Calculated properties

Experiment gives SnO2 (P42/mnm) a band gap of 3.5 eV (n-type electrode). cassiterite (tin dioxide) was studied in PBEsol+U, where its computed widest gap near the Fermi level equals 0.758 eV and its computed gap between filled and empty levels equals 0.758 eV.

Experiment gives undoped K3WO3F3 (phase not stated) a band gap of 4.3 eV (single crystal, inter-band transition energy). Cl substituting for O in K3WO3F3 in R3 (1 in 9) was studied in HSE06, where its computed widest gap near the Fermi level equals 3.506 eV, its computed gap between filled and empty levels equals 2.587 eV and its net spin moment of the cell equals 1 μB.

A neutral silicon-on-titanium antisite in HfTi₂SiO₈ in P2/m, No. 10 (supercell of 48 atoms) was studied in DD-r²SCANH, where its computed widest gap near the Fermi level equals 3.804 eV and its computed gap between filled and empty levels equals 3.804 eV.

Within HSE06, neutral oxygen in an interstitial position in calcium hexafluorosilicate in R3̄, No. 148 (supercell of 32 atoms) is found to have a computed widest gap near the Fermi level of 6.713 eV and a computed gap between filled and empty levels of 6.713 eV.

Within GGA-PBEsol, selenium on the tellurium site in Sr₂PdTeO₆ in C2/m, No. 12 (Se doping level: 25%) is found to have a computed widest gap near the Fermi level of 1.027 eV and a computed gap between filled and empty levels of 1.027 eV.

Zinc on the lithium site (site 2 of 2) in Li₂LaYTe₄ in P2/m, No. 10 (substituted fraction x = 1/8) was studied in HSE06, where its computed widest gap near the Fermi level equals 1.345 eV and its computed gap between filled and empty levels equals 0.000 eV.

Within DD-r²SCANH, carbon on the nitrogen site (next to 1 Al and 3 Ga) in InGa₃Al₂N₆ in P31m, No. 157 (substituted fraction x = 1/18) is found to have a computed widest gap near the Fermi level of 2.635 eV, a computed gap between filled and empty levels of 0.000 eV, a net spin moment of the cell of 1 μB and a largest spin moment on one atom of 0.262 μB.

A 2D sheet of Sn₂HfF₈ was studied in r²SCAN+D3(BJ), where its computed widest gap near the Fermi level equals 5.291 eV and its computed gap between filled and empty levels equals 5.291 eV.

Within PBEsol+D3(BJ), LiZnCl₃ in Cmc2₁, No. 36 is found to have a computed widest gap near the Fermi level of 4.572 eV and a computed gap between filled and empty levels of 4.572 eV.

Within DD-r²SCANH, a neutral In vacancy (site 2 of 2) in Y3Sc3In2N8 in P2/m (32-atom cell) is found to have a computed widest gap near the Fermi level of 0.908 eV, a computed gap between filled and empty levels of 0.000 eV, a net spin moment of the cell of 3 μB and a largest spin moment on one atom of 0.321 μB.

Within RS-DDH, a neutral Al-on-In antisite (site 3 of 3) in In3GaAl4N8 in Cm (32-atom cell) is found to have a computed widest gap near the Fermi level of 2.978 eV and a computed gap between filled and empty levels of 2.978 eV.

Experiment gives YTaO4 (P2/c) an optical gap of 5.1 eV (at an unstated temperature, from absorption and luminescence, on a powder). Within HLE16, sodium on the tantalum site in M'-yttrium tantalate in P2/c, No. 13 (Na doping level: 12.5%) is found to have a computed widest gap near the Fermi level of 2.159 eV and a computed gap between filled and empty levels of 1.165 eV.

Within r²SCAN, BaAu2SnS4 in I222 is found to have a computed widest gap near the Fermi level of 1.199 eV and a computed gap between filled and empty levels of 1.199 eV.

In the lab, undoped SiO2 (amorphous, fused silica) shows a band gap of 8.9 eV. Within SOGGA11-X, Pd substituting for Si (site 2 of 2) in SiO2 in P21 (1 in 16) (remark: doubtful) is found to have a computed widest gap near the Fermi level of 3.936 eV.

Within WC, antimony on the boron site in silver tetracyanoborate in P4̄3m, No. 215 (substituted fraction x = 1/4) is found to have a computed widest gap near the Fermi level of 3.121 eV and a computed gap between filled and empty levels of 3.121 eV.

Within DD-PBE0, niobium on the tantalum site in tantalum tetrachloride in C2/m, No. 12 (substituted fraction x = 1/12) is found to have a computed widest gap near the Fermi level of 2.775 eV and a computed gap between filled and empty levels of 2.775 eV.